crystal	symmetry	system	expt.	functional	result
tausonite (strontium titanium trioxide)	-	at p = 6 GPa	SrTiO3 (Pm-3m) at ambient pressure: electronic permittivity = 5.8 (powder, infrared reflectivity fit); SrTiO3 (cubic perovskite, Pm-3m) at ambient pressure: refractive index = 2.38 (single crystal, n0); SrTiO3 (phase not stated) at ambient pressure: size of the birefringence = 0.001 (single crystal, 99% 18O-substituted, ferroelectric, approximate low-temperature maximum, zero field, rotating analyzer)	GGA-PBEsol	lowest q = 0 optical phonon frequency ν_opt (minus sign if imaginary) 87.05 cm⁻¹; mean clamped-ion dielectric constant 6.307; zero-frequency electronic refractive index (directional average) 2.511; birefringence Δn (ne − no) 0.000
PbZn4S5	R3m	-	-	SevenNet-0 (machine-learned potential)	lowest q = 0 optical phonon frequency ν_opt (minus sign if imaginary) -25.56 cm⁻¹
L12 Co3Pt	-	-	-	SevenNet-l3i5 (machine-learned potential)	lowest q = 0 optical phonon frequency ν_opt (minus sign if imaginary) -57.88 cm⁻¹
Nb2N3	P-3m1	-	-	GGA-PBEsol	lowest q = 0 optical phonon frequency ν_opt (minus sign if imaginary) 149.7 cm⁻¹
PtAl2	I4/mmm	-1% biaxial strain in the (001) plane	-	PW91	lowest q = 0 optical phonon frequency ν_opt (minus sign if imaginary) 158.9 cm⁻¹
Cu1 O2 Sn1	P4mm	-	-	rev-vdW-DF2	lowest q = 0 optical phonon frequency ν_opt (minus sign if imaginary) 150.3 cm⁻¹
Ni2 Pt1 Ru1 Si4	Pm	-	-	SevenNet-0 (machine-learned potential)	lowest q = 0 optical phonon frequency ν_opt (minus sign if imaginary) 80.81 cm⁻¹
ordered In0.5Al0.5N	P3m1	+1.6% (0001) biaxial strain	-	GGA-PBEsol	lowest q = 0 optical phonon frequency ν_opt (minus sign if imaginary) 147.3 cm⁻¹
O3 Sn1 Zr1	R3m	-	-	GGA-PBEsol	lowest q = 0 optical phonon frequency ν_opt (minus sign if imaginary) 136.2 cm⁻¹; mean clamped-ion dielectric constant 5.978; zero-frequency electronic refractive index (directional average) 2.445; birefringence Δn (ne − no) -0.105
cadmoselite (cadmium(II) selenide)	-	uniaxial [0001] strain of +3%, laterally clamped	-	GGA-PBEsol	lowest q = 0 optical phonon frequency ν_opt (minus sign if imaginary) 36.74 cm⁻¹
Bi1 Sb1 Tl2	P-4m2	-	-	SevenNet-l3i5 (machine-learned potential)	lowest q = 0 optical phonon frequency ν_opt (minus sign if imaginary) 15.04 cm⁻¹
Hg1 Se1 Te2 Zn2	P3m1	+3% (10-10) biaxial strain	-	GGA-PBEsol	lowest q = 0 optical phonon frequency ν_opt (minus sign if imaginary) 28.80 cm⁻¹